Computed values

| crystal | symmetry | functional | remark | ω_max(Γ) [cm^-1] | lab value |
|---|---|---|---|---|---|
| HfZr4Ag | P4/mmm | PET-OMat-S (machine-learned potential) | without LO-TO splitting | 182 | - |
| LaPdGe2 | Cmcm | PET-MAD-S 1.6 (machine-learned potential) | without LO-TO splitting | 220 | - |
| MnRuCoSi | F-43m | MACE-MPA-0 (machine-learned potential) | without LO-TO splitting | 302 | - |
| Sc6Sb5Te | C2/m | PBEsol | without LO-TO splitting | 236 | - |
| SnHgSe2 | R3m | SevenNet-l3i5+D3(BJ) (machine-learned potential) | without LO-TO splitting | 187 | - |
| cesium chlorostannate | P-3m1 | PET-MAD-S 1.6+D3(BJ) (machine-learned potential) | without LO-TO splitting | 292 | Cs2SnCl6 (vacancy-ordered double perovskite, Fm-3m): highest zone-centre phonon 308 cm⁻¹ (powder, Raman spectroscopy) |
| lithium hexafluoroplumbate(IV) | P-31m | PET-MAD-S 1.6 (machine-learned potential) | without LO-TO splitting | 520 | - |
| SrSbO2Cl | Cmcm | LDA | without LO-TO splitting | 594 | - |
| CaLaCuGa | F-43m | PET-MAD-S 1.6 (machine-learned potential) | without LO-TO splitting | 173 | - |
| Pt3S2Se2Te2 | C2/m | PBEsol | without LO-TO splitting | 336 | - |
| YSc2Pd4Zn | R-3m | PBEsol | without LO-TO splitting | 223 | - |
| Ag2RuBr6 | R-3 | rVV10 | without LO-TO splitting | 210 | - |
| TaW2Mo8 | C2/m | PBEsol | without LO-TO splitting | 261 | - |
| SrMg2Zn2In2 | R-3m | PET-MAD-S 1.6 (machine-learned potential) | without LO-TO splitting | 222 | - |
| SrCa2Mg2Ga2 | R-3m | PBEsol | without LO-TO splitting | 245 | - |
| Hg4ZnSe4Te | Imm2 | Stillinger-Weber (force field) | without LO-TO splitting | 298 | - |
| Sr2ScBiO6 | P2_1/c | SevenNet-0 (machine-learned potential) | without LO-TO splitting | 633 | - |
| Sc3Hf2ZrN6 | C2/m | PBEsol | without LO-TO splitting | 588 | - |
| La5RuTe4 | I4/m | PBEsol | without LO-TO splitting | 144 | - |
| Ti3IrCo2 | P-3m1 | SevenNet-0 (machine-learned potential) | without LO-TO splitting | 206 | - |
| Mg2GaAl2 | P2/m | PBEsol | without LO-TO splitting | 331 | - |
| Y3PS2 | P-3m1 | PBEsol | without LO-TO splitting | 319 | - |
| Mn2FeGe | F-43m | PET-OMat-S (machine-learned potential) | without LO-TO splitting | 259 | - |
| InMnF3 | Ama2 | PBEsol | not the ground state; doubtful: it relaxed to a cell whose proportions differ from the given one's by over 8%; without LO-TO splitting | 430 | - |